Calculated properties

CdI2-type MgBr₂, +1% biaxial (0001) strain at constant perpendicular cell length by PET-MAD-S 1.6+D3(BJ) (machine-learned potential) => wavenumber of the lowest-lying optical phonon at the Brillouin zone centre (negative if imaginary) 97.38 cm⁻¹
Zr₆AlSiC₄ (#187) by r2SCAN (remark: doubtful: it includes the strain energy of another functional's geometry) => E_form -0.94 eV atom⁻¹
FeTe₂ (#164) by PBE => electronic DOS in a window of about ±0.2 eV centered on the Fermi energy 1.139 states/eV per atom, average Fermi velocity 2.449 10⁵ m/s, spin polarization ratio near the Fermi energy -66.73 %, maximum site-projected spin moment 1.206 Bohr magnetons
LaPd₂As₂ (#123) by PW91 => wavenumber of the lowest-lying optical phonon at the Brillouin zone centre (negative if imaginary) 56.28 cm⁻¹
beta-CuSe, (001) plane strained biaxially by +1.6% by PET-OMAD-S (machine-learned potential) => strain energy 5.455 meV per atom, average in-plane normal stress (+ tensile, − compressive) 2.780 GPa
MgZn₃S₂Se₂ (#156) by PBE+D3(BJ) => calculated bandgap 1.59 eV
YIn₃O₆ (#146) by PBEsol => volume 13.1 Å³/atom
GeBiSbS4 (I-4m2) by vdW-DF-cx => E_form -0.35 eV atom⁻¹
hcp Hf (P63/mmc) by PBEsol => mass density 13.64 g cm⁻³, mean nearest-neighbour (NN) spacing 3.101 Å, unit-cell edge length a 3.164 Å, c-axis length 5.012 Å, average nearest-neighbor distance at the 12-coordinate Hf site 3.133 Å; vs expt.: density 13.31 g/cm³ (α, hexagonal, 293 K), a = 3.195, c = 5.055 Å (hcp)
β-Ga2O3 (C2/m), +2% uniaxial strain along [010] by PBEsol => strain energy 3.293 meV per atom, uniaxial tensile stress (negative in compression) 4.889 GPa
α-GeTe by PBE => bulk modulus B 32 GPa; vs expt.: bulk modulus 36.7 GPa (resonant ultrasound spectroscopy at room temperature)
Mg₂SSe (#166), (11-20) plane strained biaxially by -1.2% by PBEsol => wavenumber of the lowest-lying optical phonon at the Brillouin zone centre (negative if imaginary) 138.4 cm⁻¹
SnSi₂O₆ (#21) by SevenNet-l3i5+D3(BJ) (machine-learned potential) => volume 16.3 Å³/atom
Mg₂Zn₃O₅ (#160) by PBE => calculated bandgap 1.47 eV; vs expt.: Zn0.6Mg0.4O (alloy, wurtzite, P63mc): optical gap 4.35 eV (film, 298 K, direct-gap plot, excitonic edge, barrier layer, optical transmittance)
Cu₄GeSiO₈ (#156) by PBEsol => volume 10.5 Å³/atom
NbGe2Sb (R3m) by PET-OMat-S (machine-learned potential) (remark: doubtful: it relaxed to a cell whose proportions differ from the given one's by over 8%) => GH 22.55 GPa, Young's modulus (Voigt–Reuss–Hill average) 60.67 GPa, elastic stiffness c11 102.8 GPa, elastic stiffness c12 55.05 GPa, elastic stiffness c13 50.07 GPa, elastic stiffness c33 79.33 GPa
TiMo₂NiSi₄ (#6), under uniaxial strain of -3% in the [100] direction, other dimensions fixed by rev-vdW-DF2 => calculated bandgap 0.00 eV
Y₂PtPdBi₂ (#160) by PBEsol => volume 24.4 Å³/atom
Pt₄Pd₃NiSi₈ (#6), (001) plane strained biaxially by +1% by PBEsol => electronic DOS in a window of about ±0.4 eV centered on the Fermi energy 0.269 states/eV per atom, average in-plane normal stress (+ tensile, − compressive) 2.887 GPa
Cd₃ZnS₄ (#215), in the unit cell of Cd₃ZnSe₄ by SevenNet-0 (machine-learned potential) => GH 16.41 GPa, Young's modulus (Voigt–Reuss–Hill average) 40.48 GPa, elastic stiffness c11 40.46 GPa, elastic stiffness c12 17.74 GPa, elastic stiffness c44 20.99 GPa, Hill-averaged Poisson ratio 0.234
Zn₂SSe (#156), (0001) plane strained biaxially by -2.4% by r2SCAN => electron effective mass 0.17 m_e
NiAl5 (P4/mmm) by PBE => unit-cell edge length a 2.819 Å, c-axis length 11.34 Å, mass density 3.568 g cm⁻³, mean nearest-neighbour (NN) spacing 2.665 Å
GaAl2N3 (P-3m1), +1.2% biaxial strain in the (10-10) plane by PBEsol => wavenumber of the lowest-lying optical phonon at the Brillouin zone centre (negative if imaginary) 150.8 cm⁻¹, average electronic part of the relative permittivity 6.013, zero-frequency electronic refractive index (directional average) 2.452; vs expt.: GaAl2N3 (alloy, P63mc): refractive index 2.174 (film, in the basal plane, prism coupling at 632.8 nm)
ScAlN₂ (#123), (110) plane strained biaxially by +1% by r²SCANh => calculated bandgap 1.84 eV